- CoWP (Pnma): DFT (PBE) volume 12.2 Å³/atom
- rhombohedral GeSe (R3m), neutral Ge vacancy, 32-atom cell, Ge-rich: r2SCAN meta-GGA (remark: doubtful: it includes the strain energy of another functional's geometry) formation energy 0.18 eV
- rhombohedral Si2CGe (R3m, No. 160): DFT (PBE) (remark: doubtful: it includes the strain energy of another functional's geometry) formation energy 0.39 eV/atom
- boron subarsenide (B6As), neutral As on the B site (next to 6 B), 56-atom cell, As-rich: revTPSS (remark: doubtful: it includes the strain energy of another functional's geometry) formation energy 4.29 eV
- hexagonal MnB2 (P6/mmm, No. 191), neutral B vacancy defect, 24-atom cell: DFT (PBE) (remark: not the ground state) mean outward shift of the defect site's first shell of neighbours -0.055 Å, largest shift of a host atom 0.055 Å
- monoclinic In3Al3As2PBi3 (Cm, No. 8): PBE+D3 theoretical band gap 0.00 eV
- orthorhombic CsI3 (Pnma, No. 62): HSE06@PBE theoretical widest gap near the Fermi level 2.691 eV, theoretical gap between filled and empty levels 2.691 eV [experiment: band gap 1.79 eV (single crystal)]
- VWS4 (P-6m2): DFT (PBEsol) density of states within about 0.4 eV of the Fermi level 0.317 states/eV per atom, spin polarisation near the Fermi level -16.93 %, largest spin moment on one atom 0.774 μB
- trigonal Mo2S2SeTe (P3m1, No. 156), neutral Se vacancy defect (site 2 of 2), 36-atom cell: vdW-DF2 net spin moment of the cell 0.032 μB, largest spin moment on one atom 0.009 μB
- hexagonal ScLa3 (0001) surface (P63/mmc, No. 194), 14.2 Å film: DFT (PBE) (remark: doubtful: it includes the strain energy of another functional's geometry) surface energy 0.79 J/m2
- tetragonal GaLi2PTe (P4/mmm, No. 123), Se replacing P, 1 in 5: PW91 (remark: doubtful: it includes the strain energy of another functional's geometry) substitution energy -0.86 eV
- B1 MgO (110) surface, 22.3 Å film: DFT (PBEsol) ionization potential 4.68 eV [experiment: MgO (Fm-3m): ionisation energy 9.1 eV (UPS)]
- orthorhombic ordered WGe0.5Si1.5 (010) surface (Amm2, No. 38), 6.9 Å film: DFT-LDA work function 4.48 eV
- monoclinic ZrHfGe2O8 (C2, No. 5), neutral interstitial F atom, 24-atom cell, from the pure elements: r2SCAN meta-GGA formation energy 1.63 eV
- rhombohedral Li2HCl (R-3m, No. 166): DFT (PBEsol) theoretical band gap 3.89 eV
- trigonal SiC (P3m1, No. 156), N replacing C (site 3 of 5), 1 in 20: PBEsol+D3 (remark: doubtful) net spin moment of the cell 0.120 μB, largest spin moment on one atom 0.012 μB